DFT results

Q: What does r²SCAN+D3(BJ) give for Ga_Si in reidite (zirconium silicate) (space group No. 88) (sublattice concentration 1/10)?
A: The total spin moment per cell is 1 μ_B and the largest on-site spin moment is 0.072 μ_B.

Task: estimate the BLYP result for Cd_Ir in K2NaIrH6 (space group No. 225) (sublattice concentration 1/4).
Answer: total spin moment per cell 1 μ_B and largest on-site spin moment 0.123 μ_B

Task: estimate the HSE result for K2RuBr6 (space group No. 12).
Answer: calculated band-gap energy 1.51 eV

Task: estimate the AM05 result for a neutral Ba vacancy (site 1 of 4) in Ba8SrPt4 (space group P-1) (26-atom cell).
Answer: density of states N(E) averaged over approximately EF ± 0.4 eV 0.616 states/eV per atom

Task: estimate the vdW-DF2 result for a slab cut parallel to the (110) plane of LiCaCoH6 (t ≈ 9 Å, outermost H atoms replaced with F).
Answer: electron affinity 3.67 eV

Task: estimate the r²SCAN result for Hf2Ti3Si4 (space group P21/c).
Answer: formation energy per atom -0.92 eV/atom

Task: estimate the PET-OMAD-S+D3(BJ) (machine-learned potential) result for ZrSnSe4 (space group P21/m).
Answer: compression modulus 43 GPa

Task: estimate the r²SCAN+SOC result for neutral V_Sr (12-fold site) in Sr3Zn2Sn2 (space group No. 71) (35-atom simulation cell, with respect to the elemental phases).
Answer: formation enthalpy 3.25 eV

Task: estimate the optB88-vdW result for As_Po in Hg2PoTe (space group No. 123) (sublattice concentration 1/8) (remark: doubtful: it includes the strain energy of another functional's geometry).
Answer: substitution energy 0.72 eV

Q: What does GGA-PBEsol give for Cs2MoOF5 (space group No. 107)?
A: The V/N is 20.7 A^3/atom.

Q: What does HSE give for ordered ZnS0.25Te0.75 (space group No. 215)?
A: The ρ is 5.294 g/cc, the ⟨dNN⟩ is 2.502 Å, the unit-cell edge length a is 5.964 Å and the mean separation ⟨d⟩ between zinc and its 4 closest neighbors is 2.586 Å.

In experiments on undoped MgSiP2 (chalcopyrite, I-42d), the band gap is 2.34 eV (UV-vis-NIR transmittance).
Task: estimate the TM result for Ni_Mg in chalcopyrite magnesium silicon phosphide (sublattice concentration 1/8) (remark: doubtful).
Answer: calculated max. energy gap near EF 0.527 eV

Task: estimate the GGA-PBEsol result for the (001) surface of ErCrO4 (space group I41/a) (5.6 Å film).
Answer: net spin moment 0.53 μ_B/atom

Q: What does r²SCAN give for Li2PtAl (110) (space group No. 216) (film thickness 6.4 Å)?
A: The ⟨dNN⟩ is 2.527 Å, the slab thickness between the outermost nuclei is 4.736 Å and the minimum nearest-neighbour distance is 2.411 Å.

Task: estimate the HSE result for O_N (site 2 of 2) in Hf8CN4 (space group No. 166) (sublattice concentration 1/8).
Answer: substitution energy -0.80 eV

Q: What does LDA give for NbMoS2Se2 (space group No. 12) (remark: doubtful: it includes the strain energy of another functional's geometry)?
A: The formation energy per atom is -0.95 eV/atom.

Task: estimate the r²SCAN result for In_Ga in GaAl5N3P3 (space group No. 156) (sublattice concentration 1/4).
Answer: unit-cell edge length a 3.488 Å, c 17.23 Å, mean dopant–neighbour distance over the 4 closest atoms 2.409 Å and relative change in mean atomic volume 1.102 %

Q: What does HSE give for neutral V_O (next to 1 Hf and 1 Mo) in Ba3Hf2MoO9 (space group No. 164) (30 atoms per supercell)?
A: The density of states N(E) averaged over approximately EF ± 0.4 eV is 0.059 states/eV per atom, the spin polarization near the Fermi level is 99.72 %, the total spin moment per cell is 6 μ_B and the largest on-site spin moment is 1.716 μ_B.

Task: estimate the LDA result for a two-dimensional structure of CrSeI (space group No. 11) (layer count 1).
Answer: ionisation energy 5.33 eV

Q: What does GGA-PBEsol give for Ti4CuSi4 (space group No. 12)?
A: The formation energy per atom is -0.76 eV/atom.

Q: What does r²SCAN+SOC give for Mg3La4Ge (space group No. 123) (remark: doubtful: it includes the strain energy of another functional's geometry)?
A: The formation energy per atom is -0.31 eV/atom.

Task: estimate the r²SCAN result for Ta5Mo4Pt (101) (space group No. 123) (film thickness 12.6 Å) (remark: doubtful: the cells may differ in a second way, such as a distortion that only some of them made, so their differences needn't come from the stated change).
Answer: ⟨dNN⟩ 2.688 Å and minimum nearest-neighbour distance 2.590 Å

Q: What does vdW-DF3-opt2 give for KNa2P (010) (space group No. 59) (film thickness 6.4 Å)?
A: The electron affinity is 2.58 eV.

Q: What does GGA-PBEsol give for As_Ge (site 1 of 7) in Ge7Si6C3 (space group No. 160) (14.3% As-doped)?
A: The unit-cell edge length a is 3.473 Å, the c is 80.99 Å, the mean dopant–neighbour distance over the 4 closest atoms is 2.608 Å and the relative change in mean atomic volume is 1.996 %.